DFT results

compound & space group & case & functional & result & experimental value \\
\hline
triclinic Al$_{4}$AsInPSb$_{3}$ & P1 & P1 order with 60% unlike pairs & HSE06 & atomic volume 26.9 Å3/atom & - \\
Y4LuP5 & I4/m & +2% biaxial strain in the (001) plane & WC & mean density of states in a window of roughly ±0.2 eV centred on E$_{F}$ 0.108 states/eV per atom & - \\
tetragonal Cu$_{2}$Ga$_{4}$Sc & I4/mmm & at 8 GPa & PBEsol & cell length a 6.467 Å; c-axis lattice parameter 4.716 Å; density 7.594 g/cm³; mean nearest-neighbour distance 2.518 Å; mean distance between the copper site and the 10 closest atoms 2.564 Å & - \\
orthorhombic CoIn$_{2}$ & Fddd & at 10 GPa & PET-OMat-S (machine-learned potential) & atomic volume 17.0 Å3/atom & CoIn2 (Fddd) at ambient pressure: volume = 18.46 Å³/atom (diffraction) \\
tetragonal BaLaO$_{6}$Ru$_{2}$ & P4/mmm & - & PBEsol+SOC & net spin moment 0.24 μ_B/atom & - \\
triclinic FeMn$_{5}$Ni$_{8}$Pt$_{2}$ & P$\bar{1}$ & -1% biaxial strain in the (001) plane & HSEsol & mean density of states in a window of roughly ±0.4 eV centred on E$_{F}$ 0.310 states/eV per atom; spin polarization ratio near the Fermi energy -34.46 %; maximum atom-resolved spin moment 3.917 μ_B & - \\
cubic PtW$_{3}$ & Pm$\bar{3}$n & +2% biaxial strain in the (001) plane, other dimensions held & r²SCAN & theoretical band gap E$_{g}$ 0.00 eV & - \\
tetragonal NiO & I4/mmm & spins 120° spiral & LDA & net spin moment 0.00 μ_B/atom & - \\